First-principles data

ordered Mg₀.₃₇₅Zn₀.₆₂₅O [Amm2, No. 38] | rigid-ion Morse (force field) | atomic volume: 12.3 Å³ per atom
LaLuSc₂O₆ [R3, No. 146] | PBEsol | atomic volume: 14.1 Å³ per atom
RbMgBO₃ [P6₃/mmc, No. 194] | LDA | atomic volume: 11.2 Å³ per atom
ordered Sn₀.₂₅Si₀.₇₅C [P4̄3m, No. 215], at 12 GPa | PBEsol | atomic volume: 11.0 Å³ per atom
Ce₃Sn [Pm3̄m, No. 221] | r2SCAN (remark: doubtful) | atomic volume: 28.9 Å³ per atom; vs observed: volume = 29.90 Å³/atom (diffraction)
MnP-type NiGe | PET-OMat-S (machine-learned potential) | atomic volume: 13.6 Å³ per atom; vs observed: volume = 13.40 Å³/atom (diffraction)
ordered Mg₀.₇₅Zn₀.₂₅O [R3̄m, No. 166], +1% uniaxial strain along [11-20] | rigid-ion Morse (force field) | atomic volume: 9.5 Å³ per atom
ZrHfMo4N6 [P-3m1] | PET-MAD-S 1.6 (machine-learned potential) | atomic volume: 10.7 Å³ per atom
CsBiSeTe [Pmm2] | SevenNet-l3i5 (machine-learned potential) | atomic volume: 53.2 Å³ per atom
MnHfO₃ [R3c, No. 161] | SevenNet-l3i5 (machine-learned potential) | atomic volume: 12.3 Å³ per atom
Ta5TiC6 [Cmmm], +0.75% uniaxial strain along [100] | PBEsol | atomic volume: 10.8 Å³ per atom
V6PN2 [P-31m], P-31m order with 67% unlike pairs | LDA | atomic volume: 11.3 Å³ per atom
CrCoCl6 [R3] | LDA | atomic volume: 18.5 Å³ per atom
SnC2Si9 [P3], -2% biaxial strain in the (0001) plane | PBE | atomic volume: 16.9 Å³ per atom
Ga6PAs5 [Cm], -1.5% biaxial strain in the (001) plane | GFN1-xTB (tight binding) | atomic volume: 23.3 Å³ per atom
SnSi5C6 [Cm], -2% biaxial strain in the (001) plane | GFN1-xTB (tight binding) | atomic volume: 11.2 Å³ per atom